First-principles data

compound & space group & case & method & remark & IP [eV] & measured \\
\hline
ordered HfS$_{0.5}$Se$_{1.5}$ & Pm, no. 6 & 2D form, 2 layers thick & PBE0@PBE & - & 6.5 & - \\
Mg3Br4Cl2 & - & sheet & HSE06 & - & 8.4 & - \\
hexagonal MoTe$_2$ & - & 2D form, 2 layers thick & PBE & - & 4.8 & MoTe2 (P63/mmc): ionisation energy 4.9 eV ((0001) face, photoemission) \\
Zn2SO & P4/mmm & (110) surface, 7.1 Å film & PBE & - & 5.1 & - \\
hexagonal CsMgCl$_3$ & - & (11-20) face, 7.4 Å thick & AM05 & - & 6.6 & - \\
stishovite (SiO2) & P42/mnm & (001) surface, 4.0 Å film & HSE06@PBE & - & 8.3 & SiO2 (amorphous): ionisation energy 9.4 eV \\
WS2 & - & sheet & LDA & - & 5.9 & - \\
Sn$_2$SiGe$_3$ & Cm, no. 8 & (0 1 0) face, slab thickness 4.2 Å, H-passivated & PBEsol & - & 4.9 & - \\
ZnSiN$_2$ & R3m, no. 160 & (11-20) face, 4.6 Å thick & PBE & - & 5.5 & - \\
ScTaO4 & P-1 & (010) surface, 15.3 Å film & PBEsol & - & 3.7 & - \\
ordered PbSe$_{0.8}$Te$_{0.2}$ & C2/m, no. 12 & (1 0 0) face, 18.9 Å thick & optB86b-vdW & - & 4.6 & - \\
C & R-3, no. 148 & (10-11) face, slab thickness 13.4 Å, H-passivated & vdW-DF-cx & - & 4.0 & - \\
cassiterite (SnO$_2$) & - & (0 0 1) face, 4.8 Å thick & PBE & - & 6.2 & SnO2 (P42/mnm): ionisation energy 8.6 eV \\
CaBe2CS & P3m1 & (11-20) surface, 3.4 Å film & PBE & - & 2.9 & - \\
alpha-cristobalite-like CO$_2$ & P4$_1$2$_1$2, no. 92 & (0 0 1) face, 7.1 Å thick & HSE06 & - & 10.6 & - \\
chalcopyrite CuInS$_2$ & I-42d, no. 122 & (1 1 0) face, 7.8 Å thick & HSE06 & - & 5.8 & CuInS2 (I-42d): ionisation energy 5.05 eV \\
Sc$_2$TiSiO$_7$ & Cm, no. 8 & (0 1 0) face, 13.0 Å thick & PBEsol & - & 6.3 & - \\
MgCd$_2$S$_3$ & Imm2, no. 44 & (0 1 0) face, 18.4 Å thick & r²SCAN & - & 6.5 & - \\
AlN & - & (0001)-oriented slab, ~15 Å thick & r2SCAN+D3(BJ) & - & 5.4 & - \\
ordered Ge$_{0.75}$Si$_{0.25}$ & R3m, no. 160 & (11-20) face, slab thickness 9.9 Å, H-passivated & HSE06@PBE & - & 4.7 & - \\
Ge$_3$Si$_6$C & Cm, no. 8 & (0 1 0) face, 3.8 Å thick & PBEsol & - & 5.1 & - \\
MgI2 & - & sheet & r²SCAN & - & 6.8 & - \\
Ga$_3$As$_2$Sb & Imm2, no. 44 & (1 0 0) face, 4.1 Å thick & PBE & - & 4.9 & - \\
AgCoO$_2$ & R-3m, no. 166 & (11-20) face, 4.3 Å thick & r²SCAN & - & 4.8 & - \\
As$_2$S$_3$ & P2$_1$/c, no. 14 & 2D form, 2 layers thick & LDA & - & 5.9 & - \\
GeSb$_2$SeTe$_3$ & - & 2D form & PBE & doubtful & 4.9 & - \\
chalcopyrite CuInSe$_2$ & I-42d, no. 122 & (1 1 0) face, 4.2 Å thick & PBE+D4 & - & 5.2 & CuInSe2 (I-42d): ionisation energy 5.65 eV (single crystal, (011) face, photoelectron spectroscopy) \\
GeHfO4 & P63mc & (10-10) surface, 5.2 Å film & SCAN & - & 5.9 & - \\
1T-PtSSe & - & 2D form, 2 layers thick & LDA & doubtful & 5.9 & - \\
ordered Hf$_{0.25}$Zr$_{0.75}$S$_2$ & P-3m1, no. 164 & 2D form, 2 layers thick & optB88-vdW & - & 6.4 & - \\
hexagonal GeO$_2$ & - & (0001) face, 5.8 Å thick & LDA & - & 8.5 & - \\
In$_6$Te$_3$SeS$_2$ & - & 2D form & PBEsol & doubtful & 5.6 & - \\